Calculations on Ag2BiGaS4 in I-4 (lattice fixed to that of Ag2BiGaSe4) with RS-DDH+SOC yield a calculated lowest direct band-gap energy E_dir of 1.998 eV.
Calculations on ordered NbW0.5Mo0.5 in P4/mmm with DFT-LDA yield an electronic DOS in a window of about ±0.4 eV centered on the Fermi energy of 0.687 states/eV per atom.
With PET-OMat-S (machine-learned potential), we obtain for Hf3Te2Se in R32 (remark: without LO-TO splitting) a maximum zone-center phonon frequency (no LO-TO splitting) of 197 cm⁻¹.
Calculations on PtCl3I in C2/m ((001) plane strained biaxially by -2.4%) with rVV10 yield a ΔE vs. the undeformed cell of 6.162 meV atom⁻¹ and a mean in-plane stress σ∥ (positive = tensile) of -1.690 GPa.
Calculations on ordered Mg0.25Hg0.5Zn0.25Se0.25Te0.75 in Cm with DFT-LDA (remark: doubtful: it includes the strain energy of another functional's geometry) yield a formation energy referenced to the Cm phases of Mg3ZnSeTe3 and Hg3ZnSeTe3 of 2.683 meV atom⁻¹.
Calculations on Na2HgSiS3Se in Cm with SevenNet-0 (machine-learned potential) yield a lowest zone-center optical phonon frequency (negative if imaginary) of 44.10 cm⁻¹.
With DFT (r2SCAN), we obtain for copper antimony ditelluride in Pnma (remark: doubtful) a mean κ_lat (T = 300 K) of 1.252 W/mK and an orientation-averaged phonon thermal conductivity at 300 K for isotopically pure material of 1.259 W/mK. When CuSbTe2 (phase not stated) is measured, the thermal conductivity is 1.34 W/(m K).
Calculations on zincblende zinc selenide in F-43m (+1% [110] uniaxial strain) with MGGAC yield a calculated energy gap of 2.67 eV. Experimentally, unstrained ZnSe (cubic, F-43m) has a band gap of 2.6 eV.
With hybrid DFT (HSE06), we obtain for Ir4Cu3 in R3 a calculated energy gap of 0.00 eV.
Calculations on Y2RuP in Amm2 with PBEsol+DMFT yield a largest long-lived d-shell local moment in the paramagnetic state of 0.062 μB, a highest instantaneous on-site magnetic moment of the d electrons of 1.467 μB and an effective mass enhancement of 1.064.
Calculations on Nb2W3Al in R-3m with DFT (PBEsol) yield a volume of 16.6 A^3/atom.
With DFT (r2SCAN), we obtain for Ca2PtO4 in Imma (remark: without LO-TO splitting) a maximum zone-center phonon frequency (no LO-TO splitting) of 632 cm⁻¹.
Calculations on AgCNS in Pnnm with optB86b-vdW yield a calculated energy gap of 2.11 eV. When AgCNS (C2/c) is measured, the band gap is 3.4 eV (powder, nanostructure, diffuse reflectance).
With hybrid DFT (HSE06), we obtain for BaCdIn3 in I-4m2 (remark: without LO-TO splitting) a maximum zone-center phonon frequency (no LO-TO splitting) of 159 cm⁻¹.
Calculations on Li2Sn2Se3 in C2/m with hybrid DFT (HSE06) yield a calculated energy gap of 0.69 eV.
Calculations on FeInF6 in R-3 with DFT (PBEsol) (remark: not the ground state) yield an effective mass of electrons of 3.74 m0.
Calculations on ordered In0.75Ga0.25Se0.5S0.5 in R3m ((0001) plane strained biaxially by +1%) with PET-OMat-S+D3(BJ) (machine-learned potential) (remark: without LO-TO splitting) yield a maximum zone-center phonon frequency (no LO-TO splitting) of 279 cm⁻¹.
Calculations on Ga2AlN3 in P-3m1 with DFT (PBEsol) yield a K0 of 243 GPa.
Calculations on indium oxide in C2/m with hybrid DFT (HSE06) yield a calculated lowest direct band-gap energy E_dir of 2.245 eV. In the lab, In2O3 (cubic bixbyite, Ia-3) shows a band gap of 2.9 eV.
Calculations on Ca2CuN2 in I4/mmm with DFT (PBEsol) yield a stiffness matrix element C33 of 232.4 GPa, a stiffness matrix element C44 of 36.08 GPa, a Drude plasma energy ħω_p averaged over directions of 2.782 eV, an in-plane Drude plasma frequency of 2.852 eV, a ħω_p,c of 2.636 eV and an orientation-averaged ρλ product of 17.55 10⁻¹⁶ Ω m².
Calculations on ScCo4Zn in F-43m with hybrid DFT (HSE06) yield an electronic DOS in a window of about ±0.2 eV centered on the Fermi energy of 0.389 states/eV per atom, a DOS spin polarization near EF of 21.16 %, a stiffness matrix element C11 of 80.87 GPa, a stiffness matrix element C12 of 88.44 GPa, a stiffness matrix element C44 of 69.67 GPa and a maximum site-projected spin moment of 1.935 μB.
Calculations on SrCa2Sb2 in P-3m1 (lattice fixed to that of SrCa2As2) with hybrid DFT (HSE06) yield a calculated lowest direct band-gap energy E_dir of 2.308 eV.
With r2SCAN+SOC, we obtain for ZnZr2Sn in I4/mmm a volume of 20.2 A^3/atom.
With evGW0@r2SCAN, we obtain for ordered In0.5Ga0.25Al0.25P in Pm a calculated energy gap of 1.97 eV. As measured, In0.5Ga0.25Al0.25P (alloy, F-43m) has a band gap of 2.25 eV (disordered alloy, at direct-indirect crossover composition).